1. double perovskite FeNaCs2Cl6: GGA-PBEsol computed widest gap near the Fermi level 0.662 eV, computed gap between filled and empty levels 0.662 eV [experimental value: optical gap = 2.1 eV (roughly, at room temperature, by optical absorption and photoluminescence, on a single crystal)]
2. Ga2CaAs2 (#194): HSEsol computed widest gap near the Fermi level 0.449 eV, computed gap between filled and empty levels 0.449 eV
3. β-GaSe (P63/mmc): DD-r2SCANH computed widest gap near the Fermi level 2.115 eV, computed gap between filled and empty levels 2.115 eV [experimental value: band gap = 2.0 eV]
4. GaIn6As5Sb2 (#8), neutral In vacancy (V_{In}) (site 6 of 6), 42-atom cell: HSE computed widest gap near the Fermi level 0.258 eV, computed gap between filled and empty levels 0.000 eV
5. hexagonal GaYO3 (#185), Sc on the Y site (Sc_{Y}) (site 1 of 2), 1 in 6: DFT-LDA computed widest gap near the Fermi level 3.013 eV, computed gap between filled and empty levels 3.013 eV
6. MnCs3F7 (#127): HSE computed widest gap near the Fermi level 4.282 eV, computed gap between filled and empty levels 4.282 eV, largest spin moment on one atom 2.662 μB
7. TcCl3 (R-3m): rVV10 computed widest gap near the Fermi level 0.605 eV, computed gap between filled and empty levels 0.605 eV
8. HgS (#31), Cd on the Hg site (Cd_{Hg}) (4-fold site), 1 in 12: r2SCAN+D3(BJ) computed widest gap near the Fermi level 0.838 eV, computed gap between filled and empty levels 0.838 eV [experimental value: undoped HgS (red HgS, P3121): band gap = 2.1 eV]
9. Mg2PdO4 (Imma): RS-DDH computed widest gap near the Fermi level 2.819 eV, computed gap between filled and empty levels 2.819 eV
10. AgCuHgSiSe4 (I-4), Cd substituting for Hg, 1 in 4: HSE computed widest gap near the Fermi level 0.941 eV, computed gap between filled and empty levels 0.941 eV
11. NaInSi2O6 (C2/c), Al substituting for Si, 1 in 8: HSE computed widest gap near the Fermi level 3.412 eV, computed gap between filled and empty levels 2.057 eV, net spin moment of the cell 1 μB, largest spin moment on one atom 0.770 μB
12. β-TaLi3O4 (#15), Ru on the Ta site (Ru_{Ta}), 1 in 4: r²SCAN computed widest gap near the Fermi level 1.749 eV, computed gap between filled and empty levels 1.749 eV [experimental value: undoped TaLi3O4 (C2/c): smallest direct gap = 4.85 eV (diffuse reflectance)]